Simulation summary

compound	space group	case	functional	remark	result	experiment
orthorhombic CHfN3Zr3	Amm2	-	DFT (PBEsol)	doubtful: it includes the strain energy of another functional's geometry	E_f -1.75 eV atom⁻¹	-
orthorhombic Bi2Se3(100)	Pnma	11.7 Å film	r²SCAN+rVV10	doubtful: it includes the strain energy of another functional's geometry	γ_surf 0.24 J m⁻²	-
CsCl-type SiRu	Pm-3m	-	PET-OMat-S (machine-learned potential)	-	E_f -0.62 eV atom⁻¹	SiRu (phase not stated): formation enthalpy = -67 kJ/mol (298 K)
α-cristobalite GeO2	P41212	neutral germanium monovacancy, 24-atom cell	DFT (PBEsol)	-	calculated largest gap near EF 1.414 eV; calculated HOMO-LUMO energy gap ΔEHL 1.200 eV	undoped GeO2 (rutile, P42/mnm): band gap = 4.68 eV (10 K, optical absorption)
hexagonal Cs3K3Se4Zn	P63mc	-	PBE+D3	doubtful: it includes the strain energy of another functional's geometry	enthalpy of mixing ΔH_mix from the P63mc end members K6ZnSe4 and Cs6ZnSe4 -17.81 meV/atom	-
hexagonal TaTe4W	P-6m2	-	rev-vdW-DF2	-	DOS near EF (about ±0.4 eV) 0.445 states/eV per atom; Hill shear modulus 27.64 GPa; Hill Young's modulus EH 67.06 GPa; stiffness matrix element C11 116.2 GPa; stiffness matrix element C12 33.23 GPa; stiffness matrix element C13 12.85 GPa	-
In3AlGaAsSb4	Cm	-	DFT (PBE)	-	average distance d_avg from Al to the 4 nearest atoms 2.648 Å; average distance d_avg from Ga to the 4 nearest atoms 2.701 Å	-
rhombohedral AuF6Li	R-3	-	DFT (PBEsol)	-	calculated largest gap near EF 2.149 eV; calculated HOMO-LUMO energy gap ΔEHL 2.149 eV	-
rhombohedral CHfN3Ti3(11-20)	R3m	7.7 Å film	DFT (PBE)	-	DOS near EF (about ±0.2 eV) 0.397 states/eV per atom	-
rhombohedral MgNiO2(10-10)	R-3m	3.5 Å film	PBEsol+U	-	net magnetization 0.50 Bohr magnetons per atom	-
trigonal Te(0001)	-	11.9 Å film	DFT (PBE)	-	γ_surf 0.31 J m⁻²	-
orthorhombic Al8Co3Cu3Ni2	Pmm2	-	MACE-MPA-0 (machine-learned potential)	-	E_f -0.47 eV atom⁻¹	-
tetragonal ordered Cs0.5Rb0.5Br0.5I0.5	I4/mmm	-	DFT (PBEsol)	-	average ε∞ 3.274; polarization-averaged long-wavelength refractive index 1.809; linear birefringence (e-ray index minus o-ray index) -0.008	-
monoclinic ordered Hf0.5Zr0.5O2(100)	C2/m	5.9 Å film	DFT (PBE)	doubtful: the cells may differ in a second way, such as a distortion that only some of them made, so their differences needn't come from the stated change	average nearest-neighbor distance 2.093 Å; z_max − z_min of the slab's atomic positions 4.609 Å; separation of the closest pair of atoms 2.066 Å	-
trigonal MoSSe	P-3m1	atomically thin sheet, 1 layer	r2SCAN meta-GGA	doubtful	electron affinity 4.46 eV	-
Al3As2Sb	I-4m2	(100) surface, 8.3 Å film	DFT (PBE)	-	average nearest-neighbor distance 2.502 Å; z_max − z_min of the slab's atomic positions 6.884 Å; separation of the closest pair of atoms 2.451 Å	-